Calculated properties

Tl$_{2}$SBr$_{6}$ (Fm$\bar{3}$m)
functional: derived from G0W0@r²SCAN (with r²SCAN's spin-orbit coupling added)
calculated distance of the quasiparticle gap (G₀W₀ with SOC) from 1.7 eV: 0.58 eV

RbBr$_{3}$ (R$\bar{3}$m)
functional: G0W0@r²SCAN (with r²SCAN's spin-orbit coupling added)
calculated lowest direct G₀W₀ quasiparticle gap including SOC: 4.50 eV
lowest direct bandgap relative to the fundamental bandgap (one-shot GW with spin-orbit interaction): 0.34 eV

rorisite (CaClF) (P4/nmm)
functional: HSE06 hybrid DFT
calculated minimum direct band gap: 7.26 eV

CsTlTeS$_{2}$ (Cmc2$_{1}$)
functional: r²SCAN+rVV10
atomic volume: 32.3 Å3/atom

FeGe (C2/m)
functional: r2SCAN meta-GGA
crystallographic density D$_{x}$: 7.52 g/cm³
decomposition energy (negative if stable): 79 meV atom⁻¹
cohesive energy E$_{c}$: 4.24 eV per atom
density of states at the Fermi level: 0.45 per eV per atom

CuBeSe$_{2}$ (P$\bar{4}$m2)
functional: r2SCAN meta-GGA
atomic volume: 18.6 Å3/atom

4H-SiC
functional: r²SCAN+rVV10
maximum zone-center phonon frequency without the nonanalytic correction: 931 cm-1
frequency of the most intense IR-active mode: 803 cm-1
ratio of strongest-line to total infrared intensity (I$_{max}$/I$_{tot}$): 65 %
maximum IR mode intensity: 1690 km/mol per formula unit
total IR intensity per unit volume: 126.01 km/mol per Å³
experimental value: SiC (3C (zinc blende), F-43m): highest zone-centre phonon 797.5 cm⁻¹ (292 K, FTIR reflectance)

Zr6N (R-3)
functional: r²SCAN, from the Fermi surface
⟨ħω_p⟩: 2.34 eV

Pd2BeZn (P4/mmm)
functional: DFT (PBEsol)
formation energy: -0.60 eV per atom

Cs$_{2}$MgH$_{4}$ (Pnma)
functional: r²SCAN+rVV10
crystallographic density D$_{x}$: 3.10 g/cm³
decomposition energy (negative if stable): 13 meV atom⁻¹
cohesive energy E$_{c}$: 2.17 eV per atom

NaZnP (F$\bar{4}$3m)
functional: r²SCAN, for one domain at 0 K
magnitude of the longitudinal piezoelectric coefficient d$_{33}$ along c: 0.0 pC/N

Fe$_{2}$Co$_{2}$BeB$_{4}$ (Immm)
functional: r2SCAN meta-GGA
compression modulus: 222 GPa

K$_{4}$BeAs$_{2}$ (R$\bar{3}$m)
functional: r²SCAN+rVV10
net magnetization: 0.00 μB/atom

InGeSbO$_{6}$ (P312)
functional: HSE06 hybrid DFT
calculated minimum direct band gap: 3.65 eV

Cs$_{3}$AgP$_{4}$O$_{12}$ (P1), gap: G0W0
functional: the Bethe-Salpeter equation (on r²SCAN's bands)
BSE binding energy of the lowest singlet exciton: 2.291 eV
energy of the first non-dark singlet exciton relative to the lowest singlet: 0.000 meV
singlet–triplet exchange splitting of the lowest exciton: 651.3 meV

BeGaF$_{5}$ (C2/c)
functional: r²SCAN+rVV10
minimum optical phonon frequency at q = 0: 36 cm-1
highest optical phonon frequency for q → 0 including the nonanalytic term: 930 cm-1

SbAsO4 (P21/m)
functional: HSE06 hybrid DFT
calculated minimum direct band gap: 4.94 eV

La$_{6}$MoO$_{12}$ (R$\bar{3}$), temperature: 300
functional: Boltzmann equation in PET-MAD, on a structure that the potential relaxed and DFT didn't
coherence fraction κ$_{C}$/κ$_{L}$ at 300 K (MLIP, BTE): 22 %
four-phonon scattering fraction for heat-carrying phonons at 300 K (BTE, MLIP): 5 %
phonon MFP at 50% of cumulative κ$_{L}$ at 300 K from the Boltzmann transport equation with an MLIP: 28.7 nm

LiAu2Ga (P4/mmm)
functional: r²SCAN, from the Fermi surface
⟨ħω_p⟩: 7.95 eV

CuSn$_{3}$S$_{8}$ (P$\bar{3}$m1)
functional: DFT (PBEsol)
remark: the magnetic order is undecided
net magnetization: 0.08 μB/atom

Dion–Jacobson CsBa$_{2}$Ta$_{3}$O$_{10}$
functional: DD-r²SCANH with spin-orbit coupling
calculated electronic band gap: 4.41 eV

LiMgSn$_{4}$ (P4/mmm)
functional: DFT (PBE)
calculated electronic band gap: 0.00 eV

CuAsTe (Pnma)
functional: r²SCAN+rVV10
crystallographic density D$_{x}$: 6.06 g/cm³
cohesive energy E$_{c}$: 3.28 eV per atom
density of states at the Fermi level: 0.184 per eV per atom

TaWSi$_{4}$ (Cmmm)
functional: rev-vdW-DF2
calculated electronic band gap: 0.00 eV

Ca$_{3}$BC$_{2}$H (P4/mmm)
functional: r2SCAN meta-GGA
formation energy: -0.27 eV per atom

ThRh3B2 (P6/mmm)
functional: r2SCAN meta-GGA
remark: the magnetic order is undecided
net magnetization: 0.04 μB/atom

Li$_{4}$AgH$_{3}$ (R$\bar{3}$m)
functional: r²SCAN, from the optical spectrum
Drude plasma frequency: 4.28 eV

Cs2NiVI6 (Fm-3m), element: Ni
functional: r²SCAN+U+V
mean U_LR (r2SCAN): 4.57 eV
mean extended Hubbard parameter V for metal–ligand pairs (r2SCAN, linear response): -0.16 eV

ordered Na$_{0.5}$Li$_{2.5}$Sn (P4/mmm)
functional: r²SCAN, from the optical spectrum
Drude plasma frequency: 5.16 eV

Tl2PbZr2S4 (P-3m1)
functional: r²SCAN+rVV10
flat-surface absorptance averaged over the solar spectrum: 46 %
−ε′/ε″ (633 nm): 0.42
reflectance at 633 nm: 46 %
visible light transmittance of a film 10 nm thick: 55 %
reflectance contrast between polarisations at 633 nm: 42 points

zinc-blende GaP
functional: r²SCAN with independent particles and r²SCAN's gap
high-frequency dielectric constant ε$_{∞}$ in the independent-particle approximation: 9.54
spread in the absorption edge across light polarizations: 0.00 eV
experimental value: electronic permittivity 9.1 (300 K)

Tl$_{2}$GeF$_{6}$ (P$\bar{3}$m1)
functional: derived from a calculation of effective masses (r²SCAN on HSE06's structure, without spin-orbit coupling)
r2SCAN ratio of the larger to the smaller of the average electron and hole effective masses: 3.66